Calculated properties

In experiments on GaAs (P63mc), the highest zone-centre phonon is 267 cm⁻¹ (nanostructure, Raman scattering at room temperature).
Task: estimate the bond-order (force field) result for wurtzite GaAs (strained +4.5% in shear between [0001] and [112̄0]) (remark: without LO-TO splitting).
Answer: ω_max(Γ) 309 cm^-1

Task: estimate the GGA-PBEsol result for NbSi₅C₄Ge₂ (P3m1, No. 156) (remark: without LO-TO splitting).
Answer: ω_max(Γ) 838 cm^-1

Q: What does r²SCAN give for AgCuCdSiTe₄ (I4̄, No. 82) (remark: without LO-TO splitting)?
A: The ω_max(Γ) is 345 cm^-1.

Task: estimate the r²SCAN result for the Rh-Zn-Ga compound Rh₂ZnGa (P4/mmm, No. 123) (remark: without LO-TO splitting).
Answer: ω_max(Γ) 236 cm^-1

Task: estimate the SevenNet-l3i5 (machine-learned potential) result for Zr₂CB (P4mm, No. 99) (remark: without LO-TO splitting).
Answer: ω_max(Γ) 580 cm^-1

Q: What does HISS give for RbNaH2I4 (I222) (remark: without LO-TO splitting)?
A: The ω_max(Γ) is 664 cm^-1.

Experimentally, GaSb (F-43m) has a highest zone-centre phonon of 226 cm⁻¹ (by Raman scattering, on a bulk sample).
Task: estimate the GGA-PBEsol result for zinc-blende GaSb (F-43m) (+2.25% shear strain between [110] and [001]) (remark: without LO-TO splitting).
Answer: ω_max(Γ) 222 cm^-1

Task: estimate the PET-OMat-S (machine-learned potential) result for AlGaTe₃ (aluminum gallium telluride) (Cc, No. 9) (+2% biaxial strain in (100), no Poisson relaxation) (remark: without LO-TO splitting).
Answer: ω_max(Γ) 318 cm^-1

Q: What does r²SCAN give for HfZr2TiO8 (P-42m) (+1% biaxial strain in the (100) plane) (remark: without LO-TO splitting)?
A: The ω_max(Γ) is 738 cm^-1.

Task: estimate the GGA-PBEsol result for BaZnOTe (P6₃mc, No. 186) (remark: without LO-TO splitting).
Answer: ω_max(Γ) 557 cm^-1

Q: What does GGA-PBEsol give for Zr2InAl (P4/mmm) (+1% biaxial strain in the (100) plane) (remark: without LO-TO splitting)?
A: The ω_max(Γ) is 300 cm^-1.

Task: estimate the PET-OMat-S (machine-learned potential) result for In₂S (indium sulfide) (Cmcm, No. 63) (-4.5% biaxial strain parallel to (001)) (remark: without LO-TO splitting).
Answer: ω_max(Γ) 192 cm^-1

Q: What does SevenNet-l3i5 (machine-learned potential) give for the Nb-Cr compound Nb₅Cr (Cmmm, No. 65) (remark: without LO-TO splitting)?
A: The ω_max(Γ) is 248 cm^-1.

Task: estimate the r²SCAN result for MnP-type WP (+1.5% biaxial strain parallel to (001)) (remark: without LO-TO splitting).
Answer: ω_max(Γ) 420 cm^-1

Task: estimate the r²SCAN result for Na2CdSnS4 (I-4) (+2.25% shear strain between [110] and [001]) (remark: without LO-TO splitting).
Answer: ω_max(Γ) 350 cm^-1

Task: estimate the HSE result for Cd₃SnSe₄ (cadmium tin selenide) (I4̄2m, No. 121) (+2% axial strain in the [100] direction) (remark: without LO-TO splitting).
Answer: ω_max(Γ) 171 cm^-1

Task: estimate the PET-OMat-S (machine-learned potential) result for the Y-Fe-In compound Y₃Fe₂In (P4/mmm, No. 123) (remark: without LO-TO splitting).
Answer: ω_max(Γ) 159 cm^-1

Experiment gives unstrained GeO2 (rutile-type, P42/mnm) a highest zone-centre phonon of 873 cm⁻¹ (300 K, micro-Raman spectroscopy).
Q: What does AM05 give for rutile GeO2 (P42/mnm) (+3.6% shear strain between [001] and [100]) (remark: without LO-TO splitting)?
A: The ω_max(Γ) is 810 cm^-1.

Q: What does r²SCAN give for the Ca-Mg-Cu compound CaMg₂Cu₃ (P4/mmm, No. 123) (remark: without LO-TO splitting)?
A: The ω_max(Γ) is 278 cm^-1.

Task: estimate the rVV10 result for SnTe (tin telluride) (R3̄m, No. 166) (+1.5% biaxial strain parallel to (0001)) (remark: without LO-TO splitting).
Answer: ω_max(Γ) 150 cm^-1

Task: estimate the MACE-MPA-0 (machine-learned potential) result for cubic perovskite CaNbO₃ (Pm3̄m, No. 221) (remark: without LO-TO splitting).
Answer: ω_max(Γ) 587 cm^-1

Q: What does rVV10 give for TeAt (P1̄, No. 2) (remark: doubtful: this method may have relaxed the cell to another structure than the given one; without LO-TO splitting)?
A: The ω_max(Γ) is 138 cm^-1.

Q: What does PET-MAD-S 1.6 (machine-learned potential) give for GaInAsSb (P3m1, No. 156) (+1.5% biaxial strain parallel to (112̄0)) (remark: without LO-TO splitting)?
A: The ω_max(Γ) is 254 cm^-1.

Q: What does GGA-PBEsol give for Na₂PtF₆ (sodium platinum fluoride) (Fm3̄m, No. 225) (remark: without LO-TO splitting)?
A: The ω_max(Γ) is 598 cm^-1.

Task: estimate the GGA-PBEsol result for CoNiP (cobalt nickel phosphide) (P4/nmm, No. 129) (remark: without LO-TO splitting).
Answer: ω_max(Γ) 493 cm^-1

Q: What does r²SCAN give for NbSi (niobium silicide) (Cmcm, No. 63) (remark: without LO-TO splitting)?
A: The ω_max(Γ) is 462 cm^-1.

Q: What does MACE-MPA-0 (machine-learned potential) give for In₅N₂P₂As (Imm2, No. 44) (remark: without LO-TO splitting)?
A: The ω_max(Γ) is 416 cm^-1.

Q: What does PET-MAD-S 1.6 (machine-learned potential) give for SnGe₄Se₂Te₃ (Cm, No. 8) (remark: without LO-TO splitting)?
A: The ω_max(Γ) is 193 cm^-1.

Q: What does HSE give for Heusler NbNi2Ga (Fm-3m) (remark: without LO-TO splitting)?
A: The ω_max(Γ) is 205 cm^-1.

Task: estimate the r²SCAN result for NbAsS (Immm, No. 71) (constrained to the NbPS lattice) (remark: without LO-TO splitting).
Answer: ω_max(Γ) 390 cm^-1

Task: estimate the r²SCAN result for YZrAs₂ (yttrium zirconium arsenide) (R3̄m, No. 166) (remark: without LO-TO splitting).
Answer: ω_max(Γ) 233 cm^-1

Task: estimate the GGA-PBEsol result for N2H8AtCl (F-43m) (at 6 GPa) (remark: doubtful: two programs disagree under PBEsol; without LO-TO splitting).
Answer: ω_max(Γ) 3086 cm^-1